According to PBEsol, the chromium molybdenum nitride CrMoN$_2$ (Pmm2, orthorhombic) (-0.5% biaxial strain in the (001) plane) has a mean atomic volume of 8.8 Å^3/atom. According to revTPSS, manganese monoantimonide (MnSb) (P6$_3$/mmc, hexagonal) has a mean atomic volume of 19.4 Å^3/atom. As measured, MnSb (P63/mmc) has a volume of 21.57 Å³/atom (diffraction). At the vdW-DF level, HfZrO4 (Pc) (-0.8% biaxial strain in the (001) plane) shows a mean atomic volume of 11.7 Å^3/atom. At the SevenNet-l3i5 (machine-learned potential) level, the rubidium silver iron fluoride Rb$_4$AgFeF$_8$ (C2/m, monoclinic) (-1% uniaxial strain along [010]) (remark: not the ground state) shows a mean atomic volume of 19.7 Å^3/atom. According to r2SCAN, Hf$_3$Nb$_3$C$_2$N$_4$ (C2/m, monoclinic) has a mean atomic volume of 11.4 Å^3/atom. According to PBE, the lithium copper indium sulfide LiCuInS$_3$ (Imm2, orthorhombic) (at 6 GPa) has a mean atomic volume of 17.5 Å^3/atom. According to PBE, the bismuth titanium tungsten oxide Bi$_2$TiWO$_8$ (C2, monoclinic) (+1.2% uniaxial strain along [010]) has a mean atomic volume of 13.4 Å^3/atom. At the BKS (force field) level, low cristobalite (silicon(IV) oxide) shows a mean atomic volume of 13.2 Å^3/atom. Measurements on it find a volume of 14.11 Å³/atom (10 K, diffraction). At the PBE level, zirconium titanate (ZrTiO$_4$) (I$\bar{4}$m2, tetragonal) (+1.5% uniaxial strain along [001]) shows a mean atomic volume of 13.2 Å^3/atom. According to r2SCAN, TlAlO2 (Fd-3m) has a mean atomic volume of 16.1 Å^3/atom. In experiments on TlAlO2 (R-3m), the volume is 14.90 Å³/atom (diffraction). At the r²SCAN+rVV10 level, germanium(IV) selenide (GeSe$_2$) (Ibam, orthorhombic) shows a mean atomic volume of 29.1 Å^3/atom. At the PET-MAD-S 1.6 (machine-learned potential) level, SnPbSi$_2$P$_2$As$_2$ (Cm, monoclinic) (remark: doubtful: it relaxed to a cell whose proportions differ from the given one's by over 8%) shows a mean atomic volume of 21.0 Å^3/atom. At the PBE level, wurtzite indium monophosphide (P6$_3$mc, hexagonal) (at 1 GPa) shows a mean atomic volume of 26.0 Å^3/atom. Experimentally, InP (F-43m) at ambient pressure has a volume of 25.27 Å³/atom (diffraction). According to r²SCAN+rVV10, the tungsten platinum selenide WPtSe$_4$ (P2/m, monoclinic) has a mean atomic volume of 21.8 Å^3/atom. According to PBE, Sc4YN5 (I4/mmm) (-0.5% uniaxial strain along [001]) has a mean atomic volume of 12.2 Å^3/atom. According to PBE, the Ti-W-Pt-Al compound TiWPtAl (P4mm, tetragonal) has a mean atomic volume of 15.5 Å^3/atom. At the EAM (force field) level, hcp metallic silver (P6$_3$/mmc, hexagonal) (+3% biaxial strain in the (0001) plane) shows a mean atomic volume of 17.7 Å^3/atom. Measurements on unstrained Ag (P63/mmc) find a volume of 17.81 Å³/atom (diffraction). According to r2SCAN, C14 ScRu$_2$ (+1.5% biaxial strain in the (10-10) plane) has a mean atomic volume of 16.4 Å^3/atom. According to PBEsol, Al5P4As (Imm2) (-1% uniaxial strain along [100]) has a mean atomic volume of 20.8 Å^3/atom. According to LDA, the titanium oxide Ti$_4$O$_5$ (I4/m, tetragonal) has a mean atomic volume of 9.6 Å^3/atom. According to PET-OMat-S (machine-learned potential), nickel monosilicide (NiSi) (F$\bar{4}$3m, cubic) has a mean atomic volume of 17.0 Å^3/atom. Experiment gives NiSi (Pnma) a volume of 12.10 Å³/atom (diffraction). At the EAM (force field) level, the Pd-Pt compound PdPt (Imma, orthorhombic) shows a mean atomic volume of 14.7 Å^3/atom. At the LDA level, Ga2NCl (P-6m2) shows a mean atomic volume of 19.0 Å^3/atom. At the LDA level, In$_4$TeSe$_2$S (P3m1, trigonal) shows a mean atomic volume of 28.7 Å^3/atom.